First-principles data

Compound  Space group  Case  Theory  Remark  Result  measured
InPd₂Au  P3̄m1  -  PBEsol  -  near-Fermi-level density of states (DOS, window half-width ≈ 0.2 eV) 0.443 states/eV per atom; VRH shear modulus G 32.37 GPa; VRH-averaged elastic modulus E 90.42 GPa; elastic constant C11 153.9 GPa; elastic constant C12 124.2 GPa; elastic constant C13 133.8 GPa  -
face-centered cubic platinum  -  under uniaxial strain of +4.5% in the [110] direction  LDA  -  near-Fermi-level density of states (DOS, window half-width ≈ 0.2 eV) 1.611 states/eV per atom; average Fermi velocity 4.632 10⁵ m/s; free-carrier plasma energy averaged over all directions 9.176 eV; direction-averaged resistivity scaling figure of merit (ρ0λ) 3.553 10⁻¹⁶ Ω m²; strain energy Es 10.69 meV per atom; uniaxial stress σ (positive in tension) 3.810 GPa  unstrained Pt (Fm-3m): plasma energy = 5.15 eV (Drude fit by eye to infrared optical constants)
IrZrSi₃  I4mm  -  PBEsol  -  calculated density 7.702 g/cm3; average nearest-neighbor distance 2.431 angstrom; unit-cell parameter a 4.060 angstrom; lattice constant c 9.619 angstrom; average distance from the Zr site to its 17 nearest neighbors 3.139 angstrom  -
rock-salt lutetium monosulfide  Fm3̄m  +1.5% (001) biaxial strain  WC  -  volume 19.3 Å³/atom  unstrained LuS (Fm-3m): volume = 19.12 Å³/atom (diffraction)
aluminum  Fm3̄m  -0.75% (001) biaxial strain  r²SCAN  -  near-Fermi-level density of states (DOS, window half-width ≈ 0.2 eV) 0.344 states/eV per atom; average Fermi velocity 15.45 10⁵ m/s; free-carrier plasma energy averaged over all directions 12.33 eV; Drude plasma frequency for light polarized in the basal plane 12.30 eV; Drude plasma frequency for light polarized along c 12.39 eV; direction-averaged resistivity scaling figure of merit (ρ0λ) 5.393 10⁻¹⁶ Ω m²  unstrained Al (Fm-3m): plasma energy = 14.98 eV, plasma energy = 15.1 eV (Drude plasma energy), plasma energy = 15 eV, product of resistivity and mean free path = 7.6 10⁻¹⁶ Ω m² (single crystal, by Fuchs' model, residual resistivity against thickness)
ordered Mg₀.₅Zn₀.₅O  I4₁/amd  -  SevenNet-0 (machine-learned potential)  -  formation energy per atom -2.04 eV per atom  -
TiInN2  P4/nmm  2 + 2 superlattice  PBEsol  -  bulk modulus B0 211 GPa  -
cubic triniobium tin  -  -  rev-vdW-DF2  -  volume 18.9 Å³/atom  volume = 18.42 Å³/atom (diffraction)
ordered Sn₀.₆₂₅Si₀.₃₇₅  P4̄3m  -  r²SCAN  doubtful: it includes the strain energy of another functional's geometry  ΔE_mix vs. Fd3̄m Sn and Fd3̄m Si 151.8 meV per atom  -
niobium arsenide  I4₁md  under 2.5 GPa  PBEsol  -  volume 16.9 Å³/atom  NbAs (I41md) at ambient pressure: volume = 17.39 Å³/atom (diffraction)
MoWC  P3m1  -  PET-OMat-S (machine-learned potential)  -  VRH shear modulus G 139.4 GPa; VRH-averaged elastic modulus E 358.5 GPa; elastic constant C11 465.1 GPa; elastic constant C12 148.3 GPa; elastic constant C13 199.6 GPa; elastic constant C33 494.0 GPa  -
wurtzite aluminum nitride  P6₃mc  under uniaxial strain of +3% in the [112̄0] direction  LDA  -  average electron effective mass 0.30 m0  -
ordered Sc₀.₅In₀.₅N  P4̄m2  -1% (001) biaxial strain  PBE  -  volume 15.2 Å³/atom  -
α-germanium telluride  R3m  +2% (0001) biaxial strain  PBE  -  harmonic mean of the directional hole effective masses 0.243 m0; strain energy Es 5.985 meV per atom; half-trace of the in-plane stress tensor (compression negative) 1.649 GPa  GeTe (R3m): hole mass = 0.3 m_e (2e+20 carriers per cm³, density-of-states)
In₄PN₃  P4̄3m  -  PBEsol  -  speed of sound (longitudinal, polycrystalline) 5.143 km s⁻¹; transverse elastic wave velocity in the polycrystal 2.585 km s⁻¹; Debye temperature from elastic wave velocities 331.2 K  -
zinc-blende Si₀.₅Ge₀.₅  -  -1% (001) biaxial strain  PBE0  -  calculated electronic band gap 1.63 eV  Si0.5Ge0.5 (alloy, amorphous): optical gap = 1.45 eV (film, hydrogenated a-Si,Ge:H, about 50 at.% Ge, glow discharge, Tauc plot)